vysotskite (PdS) in #84 was studied in r2SCANh, where its calculated E$_g$ equals 0.73 eV. In experiments on it, the band gap is 1.6 eV.
orthorhombic YF3 in Pnma was studied in PBE0, where its calculated E$_g$ equals 10.86 eV.
EuLiPSe$_4$ in #40 was studied in r2SCAN+rVV10, where its V/N equals 25.1 Å3/atom.
Ru$_2$CeSi$_2$ in #139 was studied in r2SCAN+D3, where its a-axis length equals 4.183 Å and its c equals 9.642 Å. Experiment gives it a = 4.197, c = 9.797 Å (body-centred tetragonal ThCr2Si2 type, diffraction).
Within PBEsol, KNO$_3$ phase II (remark: of the electrons alone, at long wavelengths) is found to have an index of refraction of 1.46 and an optical anisotropy Δn of 0.172. Measurements on it find a refractive index of 1.335 (at 589 nm, lower of two listed indices) and a size of the birefringence of 0.17 (orthorhombic nitre, at 589 nm).
Within HSE06, CeNaP$_2$Se$_6$ in #14 is found to have a V/N of 26.5 Å3/atom. Measurements on it find a volume of 25.52 Å³/atom (293 K, diffraction).
Within r2SCAN, corrected for spin-orbit coupling, RbAg2SbS4 in P3221 is found to have a ΔH$_f$ of -0.50 eV atom⁻¹.
Within r2SCAN with independent particles and r2SCAN's gap, chalcopyrite ZnGeP2 in I-42d (on the r2SCAN structure) (remark: at long wavelengths) is found to have an index of refraction of 3.29 and an optical anisotropy Δn of 0.0253. Measurements on ZnGeP2 (I-42d) find a refractive index of 3.14 (at 2300 nm) and a size of the birefringence of 0.039 (single crystal, positive uniaxial).
AlRe$_2$ in #139 was studied in revTPSS, where its a-axis length equals 2.970 Å and its c equals 9.559 Å. Measurements on AlRe2 (I4/mmm) find a = 2.98, c = 9.58 Å (powder).
Within HSEsol, Reuss's bound, as under hydrostatic pressure, orthorhombic Bi$_2$S$_3$ is found to have a bulk modulus B$_0$ of 30 GPa. Experiment gives it a bulk modulus of 36.6 GPa.
Within PBE, BiAgP$_2$S$_6$ in #2 (remark: it relaxed far from the starting structure) is found to have a V/N of 24.8 Å3/atom. When it is measured, the volume is 21.67 Å³/atom (293 K, diffraction).
Within r2SCANh, KTP-type RbTiO$_5$P is found to have an a-axis length of 12.946 Å, a b of 6.507 Å and a c of 10.521 Å. In the lab, RbTiO5P (Pna21) shows a = 12.963, b = 6.503, c = 10.562 Å (293 K, diffraction, on the paper's own axes).